First-principles data

According to RS-DDH, Ag3RbSe2 [#164] has a theoretical widest gap near the Fermi level of 3.011 eV and a theoretical gap between filled and empty levels of 3.011 eV. At the DFT-HSE06 level, a N_O center in CuK4CsO2Se [#123] (sublattice concentration 1/8) (remark: doubtful) shows a theoretical widest gap near the Fermi level of 1.689 eV. At the CAM-B3LYP level, beta-InSe shows a theoretical widest gap near the Fermi level of 3.416 eV and a theoretical gap between filled and empty levels of 3.416 eV. In experiments on it, the band gap is 1.34 eV (single crystal, 17 K, optical absorption edge). According to DD-RSH-CAM, orthorhombic ZnSiN2 has a theoretical widest gap near the Fermi level of 5.614 eV and a theoretical gap between filled and empty levels of 5.614 eV. According to DFT-HSE06, a Zr_Ti center in SnTi2PbO6 [#38] (sublattice concentration 1/8) has a theoretical widest gap near the Fermi level of 2.693 eV and a theoretical gap between filled and empty levels of 2.693 eV. According to r2SCAN+rVV10, Se substituting for S (next to 2 La, 3 Tl and 1 Y) in LaYTl2S4 [P2/m] (1 in 16) has a theoretical widest gap near the Fermi level of 1.843 eV and a theoretical gap between filled and empty levels of 1.843 eV. According to DFT-HSE06, Ga substituting for Zn in Zn3N2 [Ia-3] (1 in 24) has a theoretical widest gap near the Fermi level of 0.676 eV and a theoretical gap between filled and empty levels of 0.000 eV. When Zn3N2 (cubic anti-bixbyite, Ia-3) is measured, the optical gap is 1.35 eV (film, optical transmittance and reflectance). According to TM, a Cd_Sc (q = 0) center in ZnCdSc4O8 [#216] (simulation box of 28 atoms) has a theoretical widest gap near the Fermi level of 2.455 eV and a theoretical gap between filled and empty levels of 0.028 eV. According to DFT-HSE06, FeZn11Hg6Se18 [#157] (remark: doubtful: the run may have ended in a false, metastable or unconverged electronic or spin state) has a theoretical widest gap near the Fermi level of 0.602 eV and a theoretical gap between filled and empty levels of 0.602 eV. According to DFT-HSE06, SnCl2 [#12] has a theoretical widest gap near the Fermi level of 2.785 eV and a theoretical gap between filled and empty levels of 2.785 eV. In experiments on SnCl2 (Pnma), the band gap is 3.9 eV (300 K, diffuse reflectance). According to DFT-PBEsol, a Ru_In center in GaInO3 II (sublattice concentration 1/6) has a theoretical widest gap near the Fermi level of 1.067 eV and a theoretical gap between filled and empty levels of 0.000 eV. Measurements on undoped GaInO3 (β-Ga2O3 type, C2/m) find a band gap of 3.3 eV (approximate). At the DD-r2SCANH level, a Cl_O center (4-fold site) in CrKS2O8 [#147] (sublattice concentration 1/24) shows a theoretical widest gap near the Fermi level of 3.971 eV, a theoretical gap between filled and empty levels of 3.971 eV, a net spin moment of the cell of 10 μB and a largest spin moment on one atom of 2.643 μB. At the DFT-HSE06 level, AlGa3PAs3 [#25] shows a theoretical widest gap near the Fermi level of 1.861 eV and a theoretical gap between filled and empty levels of 1.861 eV. At the DFT-PBEsol level, a neutral O interstitial in In3Al3P4Sb2 [P1] (24-atom cell) shows a theoretical widest gap near the Fermi level of 0.224 eV and a theoretical gap between filled and empty levels of 0.224 eV. At the DFT-HSE06 level, a neutral Zn vacancy (site 1 of 2) in Mg3Zn4O7 [C2/m] (42-atom cell) shows a theoretical widest gap near the Fermi level of 3.638 eV, a theoretical gap between filled and empty levels of 0.304 eV, a net spin moment of the cell of 2 μB and a largest spin moment on one atom of 0.369 μB. According to DFT-HSE06, N substituting for O (next to 2 H) in H2FePO5 [C2/c] (10% N) (remark: not the ground state) has a theoretical widest gap near the Fermi level of 1.342 eV, a theoretical gap between filled and empty levels of 1.342 eV, a net spin moment of the cell of 9 μB and a largest spin moment on one atom of 4.058 μB. According to DFT-HSE06, Ni substituting for Al (site 4 of 5) in In3Al5P8 [R3m] (1 in 20) has a theoretical widest gap near the Fermi level of 0.642 eV, a theoretical gap between filled and empty levels of 0.374 eV, a net spin moment of the cell of 3 μB and a largest spin moment on one atom of 1.533 μB. At the DFT-HSE06 level, a V_Ti (q = 0) center (site 1 of 2) in Ti2CaSrN4 [#99] (simulation box of 32 atoms) shows a theoretical widest gap near the Fermi level of 1.277 eV, a theoretical gap between filled and empty levels of 0.000 eV and a largest spin moment on one atom of 0.697 μB. At the r2SCANh level, a Cd_Zn center (next to 3 S and 1 Se) in Zn3S2Se [#186] (sublattice concentration 1/24) shows a theoretical widest gap near the Fermi level of 2.796 eV and a theoretical gap between filled and empty levels of 2.796 eV. At the DFT-HSE06 level, Ba2Cd2Sb3 [C2/m] shows a theoretical widest gap near the Fermi level of 0.488 eV and a theoretical gap between filled and empty levels of 0.488 eV. According to HISS, a Te_Si center in Mg2SiO4 [#164] (sublattice concentration 1/6) has a theoretical widest gap near the Fermi level of 4.951 eV and a theoretical gap between filled and empty levels of 4.951 eV. As measured, undoped Mg2SiO4 (forsterite, Pnma) has a band gap of 7.8 eV. At the TPSS level, an As_Te center (next to 3 Sb) in GeBi2Sb2Te7 [#164] (sublattice concentration 1/21) shows a theoretical widest gap near the Fermi level of 0.292 eV and a theoretical gap between filled and empty levels of 0.000 eV. At the DFT-PBEsol level, a Cl_S center in Cd4STe3 [#25] (sublattice concentration 1/4) shows a theoretical widest gap near the Fermi level of 0.424 eV and a theoretical gap between filled and empty levels of 0.000 eV. At the DSH level, Sn5S4Se6 [P3m1] shows a theoretical widest gap near the Fermi level of 1.678 eV and a theoretical gap between filled and empty levels of 1.678 eV. Experimentally, SnS0.8Se1.2 (alloy, P-3m1) has a band gap of 1.53 eV (300 K, piezoreflectance). According to RS-DDH, cubic Y2O3 has a theoretical widest gap near the Fermi level of 6.539 eV and a theoretical gap between filled and empty levels of 6.539 eV. Experiment gives it a band gap of 5.5 eV. At the DFT-HSE06 level, a V_Ag (q = 0) center in AgRuCa2O6 [#146] (simulation box of 40 atoms) (remark: doubtful: the cell isn't fully relaxed) shows a theoretical widest gap near the Fermi level of 1.187 eV, a theoretical gap between filled and empty levels of 1.187 eV, a net spin moment of the cell of 3 μB and a largest spin moment on one atom of 1.541 μB. According to r2SCANh, a neutral Sn vacancy in RaAg2SnS4 [I222] (32-atom cell) (remark: doubtful: the moment doesn't fit the electron count, so bands are partly filled on this k-mesh) has a theoretical widest gap near the Fermi level of 0.989 eV, a theoretical gap between filled and empty levels of 0.000 eV, a net spin moment of the cell of 3.75 μB and a largest spin moment on one atom of 0.487 μB. According to HSE06+D3(BJ), a Ge_Sb center (3-fold site) in stibnite Sb2S3 (sublattice concentration 1/16) (remark: doubtful) has a theoretical widest gap near the Fermi level of 0.914 eV. When undoped Sb2S3 (Pnma) is measured, the band gap is 1.62 eV. According to r2SCAN+D3(BJ), InGaSe2 [R3m] has a theoretical widest gap near the Fermi level of 0.965 eV and a theoretical gap between filled and empty levels of 0.965 eV. According to DFT-HSE06, a V_P (q = 0) center (site 4 of 4) in B3P2Sb [#156] (simulation box of 48 atoms) (remark: doubtful: the cell, or its vacuum, may be too small for this result) has a theoretical widest gap near the Fermi level of 0.605 eV, a theoretical gap between filled and empty levels of 0.605 eV and a largest spin moment on one atom of 0.362 μB. According to HISS, CoSr2B2O6 [#12] (remark: not the ground state) has a theoretical widest gap near the Fermi level of 5.617 eV, a theoretical gap between filled and empty levels of 5.617 eV and a largest spin moment on one atom of 2.726 μB. When CoSr2B2O6 (C2/m) is measured, the band gap is 3.5 eV (powder, UV-vis diffuse reflectance). According to TASK, a Si_Sb center in Ca3SbBr3 [#221] (sublattice concentration 1/4) has a theoretical widest gap near the Fermi level of 2.279 eV and a theoretical gap between filled and empty levels of 0.000 eV.